| Crystal | Space group | System | Method | Remark | Result | lab value |
|---|---|---|---|---|---|---|
| intermetallic Li3Ag3Sn2 | Pmm2, orthorhombic | neutral Sn self-interstitial, 32-atom supercell, -1% in-plane biaxial strain, (001)-oriented in the ordered crystal's frame, pure-element reservoirs | optB88-vdW | doubtful: it includes the strain energy of another functional's geometry | ΔEf 2.2 eV | - |
| α-diplatinum silicide(100) surface | - | d_slab = 6.0 Å | PET-OMat-S (machine-learned potential) | - | surface energy per unit area 1.5 J/m² | - |
| B11 CuTi | - | - | EAM (force field) | - | V/N 15 Å³ per atom | volume = 14.22 Å³/atom (diffraction) |
| lithium chloride | Immm, orthorhombic | neutral Li monovacancy, (110) biaxial strain ε = -2%, 32-atom cell, Li-rich limit | PBEsol+D3(BJ) | doubtful: it includes the strain energy of another functional's geometry | ΔEf 5.0 eV | - |
| intermetallic AgCuAl | Imm2, orthorhombic | - | DFT-PBEsol | - | density of states within about 0.4 eV of the Fermi energy 0.236 states/eV per atom | - |
| SrPbF4 | R-3m | (11-20) surface, 8.4 Å film | DFT-PBE | - | calculated smallest direct gap 4.958 eV | - |
| B2 FeTi | - | - | DFT-PBE | - | density of states within about 0.2 eV of the Fermi energy 0.295 states/eV per atom; mean Fermi velocity ⟨vF⟩ 4.696 10⁵ m/s | - |
| zirconium nitride bromide | - | sheet | WC | - | ionisation energy 6.3 eV | - |
| barium hafnium sulfide | Pm-3m, cubic | neutral S monovacancy, pure-element reservoirs, 40-atom supercell | PET-MAD-S 1.6 (machine-learned potential) | - | ΔEf 2.7 eV | - |
| bcc molybdenum | - | substitutional Pb dopant, 6.25% Pb substitution | DFT-PBE | - | density of states within about 0.4 eV of the Fermi energy 0.664 states/eV per atom | - |
| tungsten molybdenum oxide (WMoO4) | Cm, monoclinic | sheet, 3L | DFT-PBE | - | E_vac − E_CBM 5.5 eV | - |
| stannic oxide | P-3m1, trigonal | - | SevenNet-l3i5+D3(BJ) (machine-learned potential) | - | heat of formation -1.6 eV per atom | SnO2 (cassiterite, P42/mnm): formation enthalpy = -581 kJ/mol (298 K) |
| scheelite strontium tungstate | - | - | DFT-PBEsol | - | a 5.406 angstrom; c-axis lattice parameter 11.84 angstrom | a = 5.4, c = 11.91 Å (scheelite type) |
| Sn3GeS4Se4 | - | sheet | DFT (LDA) | doubtful | E_vac − E_CBM 5.8 eV | - |
| lead tin oxide (PbSn3O8) | Cmmm, orthorhombic | neutral Sn monovacancy (site 1 of 2), pure-element reservoirs, 24-atom supercell | r2SCAN+D3(BJ) | doubtful: it includes the strain energy of another functional's geometry | ΔEf 13.3 eV | - |
| WC-type NbN | P-6m2 | neutral B interstitial, 36-atom cell | PW91 | doubtful | density of states within about 0.4 eV of the Fermi energy 0.196 states/eV per atom | - |
| WNbSe2Te2 | P-6m2, hexagonal | neutral Cu in an interstitial position, 24-site supercell | DFT (LDA) | doubtful | density of states within about 0.4 eV of the Fermi energy 0.347 states/eV per atom | - |
| rhombohedral boron nitride | - | sheet, 2L | DFT (LDA) | - | calculated smallest direct gap 4.407 eV | BN (hexagonal (layered), P63/mmc): smallest direct gap = 6.42 eV (film, 300 K, photocurrent excitation spectroscopy) |
| sodium bismuth sulfide | - | (11-20) film, parent-cubic {110} orientation, with a thickness of about 8 Å | LAK | - | E_vac − E_CBM 2.8 eV | - |
| CaBaH4Ge2O8 | I-4, tetragonal | - | MACE-MPA-0 (machine-learned potential) | doubtful: the cell and its end members may not have kept one structure | BaH2GeO4–CaH2GeO4 mixing energy (I-42d endmembers as reference) 23.90 meV atom⁻¹ | - |
| InAlS2O | C2 | - | MACE-MPA-0 (machine-learned potential) | - | G_VRH 22.95 GPa; VRH Young's modulus 61.97 GPa; highest zone-center phonon frequency of the computed cell 583.8 1/cm; InAlO3–InAlS3 mixing energy (R32 endmembers as reference) 104.0 meV atom⁻¹; Poisson's ratio (Voigt–Reuss–Hill average) 0.350; speed of sound (longitudinal, polycrystalline) 4.845 km/s | - |
| Mo2W2S7Te | P3m1, trigonal | neutral Mo-on-W antisite defect (next to 6 S), pure-element reservoirs, 36-atom supercell | rVV10 | - | ΔEf -0.2 eV | - |
| copper(II) oxide(101) surface | P4_2/mmc, tetragonal | d_slab = 7.7 Å | DFT (LDA) | - | density of states within about 0.2 eV of the Fermi energy 0.714 states/eV per atom | - |
| intermetallic ScTaFe3Pt3 | P-4m2, tetragonal | neutral Fe monovacancy (next to 4 Fe, 4 Pt and 4 Ta), -1% biaxial (001) strain, 32-atom supercell, elemental reference states | PET-OMat-S (machine-learned potential) | - | ΔEf 1.4 eV | - |
| beta-silicon nitride | - | neutral N monovacancy (site 1 of 2), silicon-rich, 42 atoms/cell | MACE-MPA-0 (machine-learned potential) | - | ΔEf 2.5 eV | - |
| D024 HfPd3 | P63/mmc | neutral Hf vacancy (site 1 of 2), 32-atom cell | DFT-PBEsol | - | density of states within about 0.4 eV of the Fermi energy 0.481 states/eV per atom | - |
| magnesium zinc sulfide (Mg3ZnS4) | P-43m, cubic | - | DFT-PBEsol | - | V/N 22 Å³ per atom | - |
| cesium hexafluoroplatinate(IV) | Fm-3m, cubic | - | DFT-PBEsol | - | electron band mass 2.57 m0 | - |
| molybdenum niobium rhenium sulfide (Mo2NbReS8) | - | sheet | DFT (LDA) | - | calculated E_gap 1.6 eV | - |
| SiGe | P1, triclinic | Al on the Si site (site 3 of 4), substituted fraction x = 1/16 | AM05 | - | calculated highest occupied to lowest unoccupied eigenvalue gap 0.000 eV | - |
| NiB | Cmcm | (001) surface, 7.4 Å film | DFT-PBEsol | - | WF 5.3 eV | - |
| copper zinc oxide (CuZnO2) | - | (110) film, ~8 Å thick ({110} of the parent tetragonal lattice), outermost Cu replaced by Ge | DFT-PBEsol | - | E_vac − E_CBM 4.8 eV | - |